formula, space group, method, electronic contribution to the relative permittivity at the HSE06 level, observed
Ti2SnO6, P321, "HSE06, on the structure from r²SCAN", 5.18, -
Cs2LiTaO4, Pca21, "HSE06, on the structure from r²SCANh", 2.90, -
HgZnSi2As3P, P1, "HSE06, on the structure from r²SCANh", 11.20, -
Sr2ZrTi(BO3)4, P-1, "HSE06, on the structure from r²SCAN", 3.27, -
InSbS, C2/m, "HSE06, on the structure from r²SCAN+rVV10", 7.99, -
Hf2O3Se, P21, "HSE06, on the structure from r²SCAN+rVV10", 5.52, -
TlI2, P21/c, "HSE06, on the structure from r²SCAN+rVV10", 6.61, -
Nb2MoO8, P21, "HSE06, on the structure from r²SCAN+rVV10", 5.31, -
orthorhombic perovskite CaTiO3, -, "HSE06, on the structure from r²SCANh", 5.04, electronic permittivity = 6 (300 K)
YTa2O5N, P21, "HSE06, on the structure from r²SCAN", 4.97, -
W3MoS8, P-6m2, "HSE06, on the structure from r²SCAN+rVV10", 10.52, -
GdFeO3, Pnma, "HSE06, on the structure from r²SCAN", 5.13, -
RbLiMg5Zn2Te8, C2, "HSE06, on the structure from r²SCAN", 4.05, -
Si2O(O2)3, R-3m, "HSE06, on the structure from r²SCAN", 1.98, -
La2Ti4O11, P21, "HSE06, on the structure from r²SCAN", 5.51, -
MgGeTe2, R-3m, "HSE06, on the structure from r²SCAN+rVV10", 15.69, -
Li2C2O4, P21/c, "HSE06, on the structure from r²SCAN", 2.53, -
RbV3Mo2O14, Cm, "HSE06, on the structure from r²SCAN", 3.78, -
ScSbO3, Pnma, "HSE06, on the structure from r²SCAN", 5.29, -
γ-SeO2, Pmc21, "HSE06, on the structure from r²SCAN+rVV10", 3.78, -
PbS2, C2/c, "HSE06, on the structure from r²SCAN+rVV10", 8.74, -
TiVO3, R-3, "HSE06, on the structure from r²SCAN+U", 7.73, -
2H-MoTe2, P63/mmc, "HSE06, on the structure from r²SCAN+rVV10", 14.86, "electronic permittivity = 8.4 (2H, along c, 77 K, derived from reflectance at 1.6 um, liquid-nitrogen temperature)"
GdBiCr2O6, Pmc21, "HSE06, on the structure from r²SCAN", 5.52, -
Cu2MgTiO4, P2/m, "HSE06, on the structure from r²SCAN+U", 5.41, -
TlIn2I3, P-3m1, "HSE06, on the structure from r²SCAN+rVV10", 7.12, -
Rb4NaLu3Ta2O12, P21212, "HSE06, on the structure from r²SCANh", 3.11, -
YTiO3, P21, "HSE06, on the structure from r²SCAN+U", 5.98, "YTiO3 (Pnma): electronic permittivity = 3.8 (along b, 25 K, far-infrared ellipsometry)"
AgTaO3, R-3c, "HSE06, on the structure from r²SCAN", 5.32, -
PbSeO3, R3m, "HSE06, on the structure from r²SCAN+rVV10", 4.18, -
AlSnF5, C2/m, "HSE06, on the structure from r²SCAN", 2.45, -
BAsO3, P212121, "HSE06, on the structure from r²SCAN", 2.77, -